First-principles data

Formula & Space group & System & Theory & Remark & Result & measured \\
\hline
RuI3 & P63/mcm & neutral I interstitial, 24-atom cell, I-rich & DFT (LDA) & doubtful: it includes the strain energy of another functional's geometry & formation energy E_f 0.20 eV & - \\
AuCrTe2 (11-20) surface & R-3m & 7.9-Å-thick slab & DFT-PBEsol & - & magnetization M 0.76 μ_B/atom & - \\
Ag4SiGeS6 & Cm & - & DFT-PBEsol & - & average volume per atom 21.0 A^3/atom & - \\
CoPdSi4 (11-20) surface & R-3m & 7.7-Å-thick slab & DFT-PBEsol & - & surface energy 1.50 J/m² & - \\
CsPtF6 & R-3m & - & DFT-r2SCAN & - & D(E) averaged from about 0.2 eV below to about 0.2 eV above EF 1.693 states/eV per atom & - \\
MoMnNi14 & P4/mmm & neutral Mn-on-Ni antisite (site 5 of 5), 32-atom cell, from the pure elements & DFT-r2SCAN & - & formation energy E_f -0.33 eV & - \\
Ni6In2N & Fm-3m & neutral V_N, 36 atoms/cell & DFT-r2SCAN & - & average outward displacement of the defect's nearest neighbors -0.006 Å; maximum host-atom displacement 0.050 Å & - \\
Na2TaVSe4 & P-6m2 & Te_Se (3-fold site), substituted fraction x = 1/16 & mTASK & - & M_tot per cell 8.092 μB; maximum spin magnetic moment on a single atom 2.448 μB & - \\
high-pressure δ-V2O5 & - & Rh_V, substituted fraction x = 1/8 & SCAN+rVV10 & doubtful: it includes the strain energy of another functional's geometry & ΔE_sub 6.79 eV & - \\
MnNi3 (100) surface & I4/mmm & 3.5-Å-thick slab & DFT-PBEsol & not the ground state & work function Φ 4.57 eV & - \\
NiTl2PbO6 & C2 & neutral V_Tl, 30 atoms per supercell, pure elements as reference & DFT-HSE06 & doubtful: it includes the strain energy of another functional's geometry & formation energy E_f 3.70 eV & - \\
IrN2 (010) surface & P2_1/c & 4.9-Å-thick slab & DFT (LDA) & doubtful: it includes the strain energy of another functional's geometry & surface energy 1.85 J/m² & - \\
Tl5Br4I (110) surface & I4/mmm & 10.0-Å-thick slab & DFT-PBEsol & - & ionization energy 5.13 eV & - \\
Sb2SeTe2 & P2_1/m & nanosheet, 1L & HSE12s & - & calculated Eg 1.15 eV & bulk Sb2SeTe2 (alloy, R-3m): band gap 0.42 eV (98 K, FTIR) \\
ZrAu2 (100) surface & I4/mmm & 7.1-Å-thick slab & BEEF-vdW & - & D(E) averaged from about 0.2 eV below to about 0.2 eV above EF 0.932 states/eV per atom & - \\
Sc2ZnO4 & R3m & F substituting for O (site 2 of 4), 1 in 16 & DFT-r2SCAN & - & ΔE_sub 1.66 eV & - \\